DFT results

Within DFT-PBEsol, a neutral F interstitial in NaFeAlH6 in P312 (72-atom cell) (remark: doubtful: the cell's symmetry or starting geometry may have kept it from a lower structure) is found to have a largest local magnetic moment (spin contribution) of 0.139 μB.
Within DFT (LDA), NbZr<sub>4</sub>C<sub>2</sub>N<sub>3</sub> in #160 is found to have a density of states within about 0.4 eV of the Fermi energy of 0.276 states/eV per atom.
Within DFT-HSE06, the (110) surface of MgScIrNi in F-43m (8.8 Å film) is found to have a density of states within about 0.2 eV of the Fermi energy of 0.331 states/eV per atom.
Within DFT-r2SCAN, the (100) face of TiLaNaO<sub>4</sub> in #129 (3.7 Å thick) is found to have a conduction band minimum below the vacuum level of 1.87 eV.
A neutral Al vacancy (V<sub>Al</sub>) (site 2 of 2) in Al<sub>6</sub>Ag<sub>6</sub>La in #12 (26-atom supercell) was studied in DFT-r2SCAN, where its density of states within about 0.4 eV of the Fermi energy equals 0.319 states/eV per atom.
The (100) surface of Ti2RuCoSi2 in Pmn21 (7.6 Å film) was studied in DFT-r2SCAN, where its surface energy equals 2.63 J/m².
The (110) surface of Cs2RuCl6 in Fm-3m (7.2 Å film) was studied in DFT-r2SCAN, where its ionisation energy equals 5.93 eV.
Within vdW-DF-C09, a neutral S vacancy (V<sub>S</sub>) (site 3 of 6) in Zr<sub>3</sub>HfS<sub>6</sub>Se<sub>2</sub> in #1 (24-atom supercell) (remark: doubtful: the moment doesn't fit the electron count, so bands are partly filled on this k-mesh) is found to have a net μ<sub>spin</sub> per cell of 1.669 μB and a largest local magnetic moment (spin contribution) of 0.468 μB.
brucite-type H<sub>2</sub>CoO<sub>2</sub> was studied in DFT (LDA), where its density of states within about 0.2 eV of the Fermi energy equals 0.903 states/eV per atom, its spin polarization near the Fermi level equals -99.94 % and its largest local magnetic moment (spin contribution) equals 2.552 μB.
A thin film exposing the (101) face of Ru<sub>2</sub>LaSb<sub>2</sub> (~8 Å thick, indexed on the ordered crystal's axes, outermost Sb replaced by Bi) was studied in DFT-r2SCAN, where its calculated electronic band gap equals 0.00 eV.
A (010) slab of AgBaBiS₃ in No. 11 (8.2-Å-thick slab) was studied in r²SCAN+D3(BJ)-ATM, where its conduction band minimum below the vacuum level equals 3.04 eV.
Within DFT-PBEsol, CuScSe<sub>2</sub> in #156 is found to have an E<sub>f</sub> of -1.11 eV/atom.
Within DFT-r2SCAN, Si substituting for Sb in Y8Sb3Te4S in R-3m (1 in 6) is found to have a density of states within about 0.4 eV of the Fermi energy of 0.404 states/eV per atom.
Within DFT-r2SCAN, a Gd dopant on a La site (Gd<sub>La</sub>) in PdLaSi in #109 (x_Gd = 10%) is found to have a density of states within about 0.4 eV of the Fermi energy of 0.590 states/eV per atom, a spin polarization near the Fermi level of 0.87 %, a net μ<sub>spin</sub> per cell of 7.149 μB and a largest local magnetic moment (spin contribution) of 7.148 μB.
The (110) face of CrB-type YGe (11.8 Å thick) was studied in HSE12s+SOC, where its electron work function equals 2.40 eV.
The (001) face of CuRbTe<sub>3</sub> in #15 (7.7 Å thick) was studied in DFT-HSE06, where its ionisation energy equals 5.19 eV.
Within r²SCAN+SOC, a neutral N vacancy (V<sub>N</sub>) (6-fold site) in Nb<sub>3</sub>TiZr<sub>3</sub>N<sub>8</sub> in #166 (30-atom supercell) (remark: doubtful: the cells may differ in a second way, such as a distortion that only some of them made, so their differences needn't come from the stated change) is found to have a density of states within about 0.4 eV of the Fermi energy of 0.337 states/eV per atom.
The (110) face of RhLaP in #109 (7.2 Å thick) was studied in DFT-HSE06 (remark: doubtful: it includes the strain energy of another functional's geometry), where its surface energy equals 1.12 J/m².
Within DFT-HSE06, the (110) face of Ag<sub>5</sub>La<sub>4</sub>Sr in #123 (5.3 Å thick) is found to have a calculated electronic band gap of 0.00 eV.
Within BEEF-vdW, a Sb dopant on a Bi site (Sb<sub>Bi</sub>) in a sheet of BiPd<sub>5</sub>Se<sub>2</sub> (substituted fraction x = 1/4) is found to have an electron work function of 4.99 eV.
A Cl dopant on a S site (Cl<sub>S</sub>) (site 1 of 3) in Ge<sub>2</sub>SSe in #156 (substituted fraction x = 1/12) was studied in DFT-HSE06, where its calculated max. energy gap near E<sub>F</sub> equals 0.375 eV and its calculated E<sub>LUMO</sub> − E<sub>HOMO</sub> equals 0.000 eV. Measurements on undoped Ge2SSe (alloy, Pnma) find a band gap of 1.38 eV (polarised absorption and photoreflectance).
A Na dopant on a Zr site (Na<sub>Zr</sub>) in zirconium monosulfide in #129 (substituted fraction x = 1/16) was studied in DFT-r2SCAN, where its a-axis length equals 3.622 Å, its cell length c equals 5.528 Å, its mean dopant-site bond length (CN = 6) equals 2.667 Å and its ΔV<sub>atom</sub>/V<sub>atom</sub> equals 0.754 %.
Within rev-vdW-DF2, Ru4SeCl9Br2 in Pmm2 (far pair) is found to have a density of states within about 0.4 eV of the Fermi energy of 0.670 states/eV per atom.
Within DFT-PBEsol, Ga<sub>4</sub>P<sub>3</sub>Sb in #121 is found to have an a-axis length of 5.606 Å, a cell length c of 11.18 Å, a mass density of 4.667 g cm⁻³, an average nearest-neighbor distance of 2.391 Å and a shortest interatomic contact of 2.354 Å.
The (100) surface of CsCuS in Cmcm (5.3 Å film) was studied in DFT-PBEsol, where its surface energy equals 0.20 J/m².
Within MACE-MPA-0 (machine-learned potential), chalcopyrite CuBS<sub>2</sub> is found to have a cell volume per atom of 14.3 Å³/atom.
The (11-20) face of calcium metagermanate in #148 (5.2 Å thick) was studied in DFT-HSE06, where its calculated electronic band gap equals 4.67 eV.
Ag<sub>3</sub>Pd<sub>12</sub>V in #123 was studied in MS-PBEl, where its density of states within about 0.4 eV of the Fermi energy equals 0.939 states/eV per atom.
The (010) face of Ga<sub>2</sub>S<sub>2</sub>Te in #9 (6.9 Å thick) was studied in PET-OMAD-S+D3(BJ) (machine-learned potential), where its surface energy equals 0.72 J/m².
Within r²SCAN+rVV10, cobalt monogermanide in #62 is found to have a density of states within about 0.2 eV of the Fermi energy of 0.723 states/eV per atom.
A neutral As antisite on the P site (As<sub>P</sub>) (site 4 of 7) in Ga<sub>8</sub>P<sub>7</sub>As in #1 (relative to the pure elements, supercell of 32 atoms) was studied in DFT-HSE06 (remark: doubtful: it includes the strain energy of another functional's geometry), where its defect formation energy equals 0.17 eV.
Within PET-OMat-S (machine-learned potential), BiSc<sub>4</sub>Te<sub>3</sub> in #47 is found to have an E<sub>f</sub> of -0.99 eV/atom.